DFT results

Crystal  Symmetry  Case  Functional  Result  experiment
LiSb(BO3)2  R-3, rhombohedral  -  DFT (r2SCAN)  net magnetic moment 0.00 μB per atom  -
α-VIr  Cmmm  -  DFT (r2SCAN)  volume 13.6 Å³ per atom  volume 13.67 Å³/atom (diffraction)
Gd2LuAu2  P4/mbm, tetragonal  -  DFT (r2SCAN)  volume 25.4 Å³ per atom  -
AlF3  Pm-3m, cubic  spin-paired calculation  DFT-PBE  density 2.89 g/cm³; cohesive energy 5.25 eV/atom  AlF3 (R-3c): density 3.07 g/cm³ (288 to 298 K), cohesive energy 2067.5 kJ/mol (298.15 K, enthalpy of atomisation at 298 K)
Si8SbAs  R3m, rhombohedral  -  r2SCAN+rVV10  net magnetic moment 0.00 μB per atom  -
Ba2La2Cu2Ti2O11  P4/mmm, tetragonal  -  DFT (r2SCAN)  density 6.44 g/cm³; energy above competing phases -19 meV/atom; cohesive energy 6.13 eV/atom  -
AgSiBO4  R-3m  pair: B Si  a learned potential, in random cells that it relaxed and DFT didn't  ordering energy by a learned potential 76 meV per atom  -
LaRh  Fm-3m  -  DFT-PBE  volume 25.1 Å³ per atom  -
K2PdSe2  Immm, orthorhombic  -  DFT (r2SCAN)  theoretical least direct gap 1.54 eV  -
AgTaO3  Cmcm, orthorhombic  -  r2SCAN+rVV10  formation energy -2.19 eV per atom  -
GdRh4B4  P42/nmc, tetragonal  -  DFT (r2SCAN)  formation energy -0.62 eV per atom  -
Hf3Ni4Si4  Immm, orthorhombic  -  DFT (r2SCAN)  formation energy -0.87 eV per atom  -